At the MACE-MPA-0 (machine-learned potential) level, NbMoN$_{2}$ (P6$_{3}$/mmc) shows a single-crystal elastic constant C44 of 161.6 GPa.
According to r²SCAN, a (100) slab of Co$_{3}$Ni$_{2}$Si$_{10}$ (C2/m) (11.0 Å film) has a work function of 5.0 eV.
According to GGA-PBE, carbon incorporated on the phosphorus sublattice (CP) in ordered AlP$_{0.5}$As$_{0.25}$Sb$_{0.25}$ (P$\bar{4}$2m) (1 in 8) has a calculated largest gap near E$_{F}$ of 0.336 eV and a calculated HOMO-LUMO energy gap ΔE$_{HL}$ of 0.000 eV.
At the PBE+D3 level, a neutral vacancy on the calcium sublattice (VCa) in NaCl-type CaTe (32-atom cell, Te-rich) (remark: doubtful: it includes the strain energy of another functional's geometry) shows a formation energy E$_{f}$ of 2.3 eV.
According to GGA-PBE, a (001) slab of rutile HfO$_{2}$ (P4$_{2}$/mnm) (14.6 Å film) has a calculated E$_{g}$ of 3.6 eV. In experiments on bulk HfO2 (phase not stated), the band gap is 5.8 eV (approximate value).
According to GGA-PBEsol, ordered SnPbS$_{0.5}$SeTe$_{0.5}$ (Pmmm) has a max. Γ phonon freq. (computed cell) of 190.0 cm-1.
At the LDA level, a neutral Ti-on-Al antisite (next to 2 Al, 6 Ga and 4 Ti) in TiGaAl (I41md) (24-atom cell, from the pure elements) (remark: doubtful: it includes the strain energy of another functional's geometry) shows a formation energy E$_{f}$ of 0.3 eV.
At the LDA level, a (0001) slab of α-quartz SiO$_{2}$ (P3$_{2}$21) (10.9 Å film) shows a calculated min. direct gap of 4.000 eV. In the lab, bulk SiO2 (P42/mnm) shows an optical gap of 8.75 eV (single crystal, 290 K, optical absorption threshold).
At the LDA level, a neutral Mo-on-Ta antisite in TaWMo (I4mm) (27-atom cell) shows a DOS near E$_{F}$ (about ±0.4 eV) of 0.432 states/eV per atom.
At the HSE03 level, a 2D form of H$_{2}$FeO$_{2}$ (P$\bar{3}$m1) (5 layers) (remark: doubtful) shows a net spin moment of 0.6 μB per atom.
At the r²SCAN level, N substituting for C (site 4 of 4) in GeSi2C2Sn (P3m1) (1 in 12) shows an a of 3.506 Å, a c lattice constant of 17.58 Å, a mean separation between the doped site and its nearest neighbour (NN) of 1.814 Å and a ΔV/V (per-atom volumes) of 0.113 %.
According to HSE06@PBE, a (001) slab of open-framework Si (Si24) (12.8 Å film, hydrogen-capped) has a calculated E$_{g}$ of 1.1 eV. In the lab, bulk Si (open-framework Si24, Cmcm) shows a band gap of 1.3 eV (quasidirect).
According to GGA-PBE, a neutral vacancy on the molybdenum sublattice (VMo) in TaMoSSe$_{3}$ (P3m1) (24-atom cell) has a DOS near E$_{F}$ (about ±0.4 eV) of 0.677 states/eV per atom.
At the PBE+D3(BJ) level, 1T-PtSe$_{2}$ (under +1.6% of biaxial strain in the (0001) plane) shows an a of 3.832 Å and a c lattice constant of 4.716 Å. In experiments on unstrained PtSe2 (CdI2 type, P-3m1), a = 3.73, c = 5.07 Å (X-ray diffraction).
According to PBE+D3(BJ), phosphorus incorporated on the sulfur sublattice (PS) (next to 3 Ga) in ordered In$_{0.25}$Ga$_{0.75}$Se$_{0.5}$S$_{0.5}$ (P3m1) (1 in 8) (remark: doubtful: the moment doesn't fit the electron count, so bands are partly filled on this k-mesh) has a net magnetic moment of the simulation cell (spin only) of 0.556 Bohr magnetons and a largest local magnetic moment (spin contribution) of 0.069 Bohr magnetons.
At the GGA-PBE level, the (100) surface of Y2ScInN4 (I4/mmm) (7.2 Å film) shows a conduction band minimum below the vacuum level of 3.2 eV.
According to Tersoff (force field), Si3Ge5 (P-43m) has an arithmetic mean of the Voigt and Reuss shear moduli of 57.20 GPa, an E$_{VRH}$ of 139.7 GPa, a ΔH$_{mix}$ from the Fd$\bar{3}$m end members Ge and Si of 7.829 meV per atom, a ν$_{H}$ of 0.221, a theoretical Vickers hardness (H$_{v}$, empirical model) of 8.637 GPa and a polycrystalline longitudinal sound velocity of 6.097 km/s.
According to GGA-PBE, antiperovskite Cu$_{3}$PdN has an atomic volume of 12 A^3/atom.
At the LDA level, tantalum incorporated on the tungsten sublattice (TaW) (site 2 of 4) in W$_{4}$Re$_{3}$ (I4mm) (5% Ta) shows an a of 3.118 Å, a c lattice constant of 21.85 Å, an average distance from the dopant site to its 8 nearest neighbors of 2.722 Å and a ΔV/V (per-atom volumes) of 0.268 %.
At the rVV10 level, the (100) surface of CuSe2 (Pnnm) (15.0 Å film) shows a calculated E$_{g}$ of 0.0 eV. Measurements on bulk CuSe2 (phase not stated) find a band gap of 0 eV (a metal, no gap).
According to r²SCAN, a (100) slab of ordered Ga$_{0.2}$Al$_{0.8}$Sb (Imm2) (8.7 Å film) has a conduction band minimum below the vacuum level of 4.0 eV.
At the GGA-PBEsol level, a (11$\bar{2}$0) slab of MoTiC$_{2}$ (P$\bar{6}$m2) (5.4 Å film) shows an average nearest-neighbor distance of 2.009 Å and a shortest nearest-neighbor distance of 1.927 Å.
According to GGA-PBEsol, a (110) slab of chalcopyrite CuInSe$_{2}$ (I$\bar{4}$2d) (4.1 Å film) has an ionization potential of 5.3 eV. Experiment gives CuInSe2 (I-42d) an ionisation energy of 5.65 eV (single crystal, (011) face, photoelectron spectroscopy).
According to GGA-PBE, the (010) surface of CoNiGeSi (Pmc21) (17.7 Å film) has a γ$_{surf}$ of 1.9 J/m2.
At the PW91 level, the (100) surface of KAuCl4 (potassium chloroaurate) (I4/mcm) (film thickness 7.1 Å) shows a conduction band minimum below the vacuum level of 5.4 eV.
According to GGA-PBE, delta-Ni$_{2}$Al$_{3}$ has a DOS near E$_{F}$ (about ±0.2 eV) of 0.270 states/eV per atom.
At the LDA level, a (110) slab of RuNiCu$_{3}$ (I4mm) (5.3 Å film) (remark: doubtful: it includes the strain energy of another functional's geometry) shows a γ$_{surf}$ of 2.8 J/m2.
According to MACE-MPA-0 (machine-learned potential), InB$_{2}$N$_{3}$ (P6$_{3}$/mcm) (remark: doubtful: it includes the strain energy of another functional's geometry) has an enthalpy of formation of -0.5 eV/atom.
According to LDA, ordered Ge$_{0.25}$Si$_{0.75}$ (P3m1) has an a of 3.843 Å and a c lattice constant of 6.351 Å.
According to PBE+D3(BJ), a 2D form of BiSbSeTe$_{2}$ (R3m) (2 layers) (remark: doubtful) has an ionization potential of 4.8 eV.
At the r²SCAN level, LaSiGeNbO$_{8}$ (I$\bar{4}$m2) shows a single-crystal elastic constant C44 of 30.13 GPa, an excess enthalpy over a mechanical mixture of I$\bar{4}$m2 LaSi$_{2}$NbO$_{8}$ and I$\bar{4}$m2 LaGe$_{2}$NbO$_{8}$ of 13.98 meV per atom, a ν$_{H}$ of 0.363, a polycrystalline longitudinal sound velocity of 6.873 km/s, a transverse wave speed c$_{T}$ in a polycrystalline solid of 3.184 km/s and a θ$_{D}$^el of 461.6 K.
At the r²SCAN level, a (11$\bar{2}$0) slab of K$_{2}$HCl (R$\bar{3}$m) (6.4 Å film) shows a conduction band minimum below the vacuum level of 0.6 eV.